Computed values

Q: What does PBEsol give for AlGaMgO4 (space group Imma, #74)?
A: The average volume per atom is 9.7 A^3/atom.

Task: estimate the r²SCAN+rVV10 result for Co2LiSn (space group Fm-3m, #225).
Answer: average volume per atom 12.6 A^3/atom

Experiment gives Cu3Pd (P4/mmm) a volume of 12.50 Å³/atom (diffraction).
Q: What does r2SCAN give for Cu3Pd (space group Cmcm, #63)?
A: The average volume per atom is 12.5 A^3/atom.

Task: estimate the HISS result for Ga5PdSc (space group P4/mmm, #123).
Answer: average volume per atom 17.1 A^3/atom

Q: What does HISS give for Al2WZn (space group I-4m2, #119)?
A: The average volume per atom is 14.4 A^3/atom.

In experiments on TiNi (P21/m), the volume is 13.70 Å³/atom (diffraction).
Q: What does HSE06 give for TiNi (space group Pnma)?
A: The average volume per atom is 13.3 A^3/atom.

In experiments on HfSi (Pnma), the volume is 16.97 Å³/atom (diffraction).
Task: estimate the PBEsol result for hafnium monosilicide (space group Cmcm, #63).
Answer: average volume per atom 16.6 A^3/atom

As measured, GaSe (P63/mmc) has a volume of 24.13 Å³/atom (diffraction).
Q: What does optB88-vdW give for gallium monoselenide (space group Cm, #8)?
A: The average volume per atom is 25.4 A^3/atom.

Q: What does BEEF-vdW give for MnPt2Ti (space group I4/mmm, #139)?
A: The average volume per atom is 15.2 A^3/atom.

Q: What does SevenNet-0 (machine-learned potential) give for Cd5SeTe4 (space group R-3m, #166)?
A: The average volume per atom is 27.9 A^3/atom.

Q: What does vdW-DF2 give for HI2KSn (space group P21/m, #11)?
A: The average volume per atom is 37.5 A^3/atom.

Task: estimate the HSE06 result for yttrium orthoscandate (space group Imma, #74).
Answer: average volume per atom 12.5 A^3/atom

Task: estimate the PBEsol result for CsKLi2S4Sn2 (space group Cm, #8).
Answer: average volume per atom 26.9 A^3/atom

Task: estimate the PBEsol result for BeS2SeZn2 (space group P3m1, #156).
Answer: average volume per atom 18.5 A^3/atom

Q: What does PET-OMAD-S (machine-learned potential) give for Mg2Pd3Sc (space group P4/mmm, #123) (+3% uniaxial strain along [110])?
A: The average volume per atom is 16.4 A^3/atom.

As measured, CoAs (Pnma) has a volume of 13.52 Å³/atom (diffraction).
Q: What does HSE06 give for cobalt monoarsenide (space group Pnma, #62)?
A: The average volume per atom is 12.8 A^3/atom.

Q: What does HSE06 give for GaRhS (space group Pmn21, #31)?
A: The average volume per atom is 16.1 A^3/atom.

Q: What does HSE06 give for K3ORb3S2 (space group Fmm2, #42)?
A: The average volume per atom is 29.8 A^3/atom.

Experiment gives unstrained SnTi2 (P63/mmc) a volume of 17.81 Å³/atom (diffraction).
Q: What does r²SCAN-L give for SnTi2 (space group P63/mmc, #194) (+1.5% biaxial strain in the (0001) plane)?
A: The average volume per atom is 18.7 A^3/atom.

Q: What does PBEsol give for Ga4N3P (space group Cm)?
A: The average volume per atom is 13.3 A^3/atom.

Task: estimate the OFR2 result for N3Ti2W2 (space group I4/mmm, #139).
Answer: average volume per atom 10.6 A^3/atom

Task: estimate the PBEsol result for Mg2Se3Sr (space group Immm, #71).
Answer: average volume per atom 23.5 A^3/atom

Q: What does SevenNet-l3i5 (machine-learned potential) give for AlGaN2 (space group R-3m, #166) (at 12 GPa)?
A: The average volume per atom is 8.7 A^3/atom.

Q: What does rVV10 give for O8Si3Sn (space group Cmmm, #65)?
A: The average volume per atom is 9.2 A^3/atom.

Q: What does r2SCAN give for AsCaMgN3 (space group P21, #4)?
A: The average volume per atom is 13.4 A^3/atom.

Task: estimate the GFN1-xTB (tight binding) result for wurtzite SiGe (space group P63mc) (-2.4% biaxial strain in the (0001) plane).
Answer: average volume per atom 22.4 A^3/atom

Task: estimate the SevenNet-0 (machine-learned potential) result for Na2O2Zn (space group Ibam, #72).
Answer: average volume per atom 13.8 A^3/atom

Q: What does r²SCAN+D3(BJ) give for Hg3Zn2Te5 (space group I-4m2) (-2.4% uniaxial strain along [001])?
A: The average volume per atom is 31.8 A^3/atom.

Task: estimate the r2SCAN result for InB5Sb6 (space group P3m1).
Answer: average volume per atom 21.0 A^3/atom

Q: What does rev-vdW-DF2 give for Al4FeNi3 (space group P4/mmm, #123) (-2.4% biaxial strain in the (100) plane)?
A: The average volume per atom is 11.6 A^3/atom.

Task: estimate the r2SCAN result for AlAsIn2P2 (space group I-4m2, #119) (-0.8% biaxial strain in the (001) plane).
Answer: average volume per atom 24.5 A^3/atom

Q: What does PBEsol give for Cd2Se3Zn (space group P3m1, #156) (-1% uniaxial strain along [0001])?
A: The average volume per atom is 26.0 A^3/atom.